Simulation summary

Calculations on ilmenite-type magnesium metagermanate in R-3 with LDA (remark: doubtful) yield a hole conductivity effective mass (directional harmonic mean) of 1.992 m_0. Calculations on the (11-20) surface of Mg3STe2 in P-3m1 (4.0 Å film) with PBEsol yield a calculated E_gap of 1.68 eV. With PBE+D3(BJ), we obtain for ordered TiSe1.5Te0.5 in P3m1 an average volume per atom of 22.2 Å3/atom. With PBE, we obtain for a neutral Si-on-Ni antisite in CoNi3Si8 in Pm-3m (24-atom cell) a D(E) averaged from about 0.4 eV below to about 0.4 eV above EF of 0.280 states/eV per atom. With rev-vdW-DF2, we obtain for Re3N in P-6m2 a calculated E_gap of 0.00 eV. Calculations on the (11-20) surface of NbW2CN2 in P-6m2 (8.7 Å film) with PBE yield a D(E) averaged from about 0.2 eV below to about 0.2 eV above EF of 0.371 states/eV per atom. With LDA, we obtain for a sheet of WMoO6 in Pmn21 (2 layers) a valence band maximum below the vacuum level of 9.07 eV. Calculations on the (10-10) surface of ZrNiAl in P-62m (5.9 Å film) with PBEsol yield a γ_surf of 2.33 J m⁻². When Bi2Pd (C2/m) is measured, the volume is 24.95 Å³/atom (diffraction). With PBE, we obtain for froodite (Bi2Pd) an average volume per atom of 26.2 Å3/atom. Calculations on the (11-20) surface of ordered Si0.25Ge0.75 in P3m1 (4.0 Å film, hydrogen-capped) with r2SCAN (remark: doubtful: it includes the strain energy of another functional's geometry) yield an excess energy per unit surface area vs. the bulk and free H2 molecules of 0.280 J m⁻². Calculations on the (100) surface of Ag2PdO2 in Immm (9.2 Å film) with LDA yield a calculated E_gap of 0.00 eV. In the lab, MgO (Fm-3m) shows an ionisation energy of 9.1 eV (UPS). Calculations on the (110) surface of periclase (magnesium oxide) (9.0 Å film) with PBE yield a valence band maximum below the vacuum level of 4.67 eV.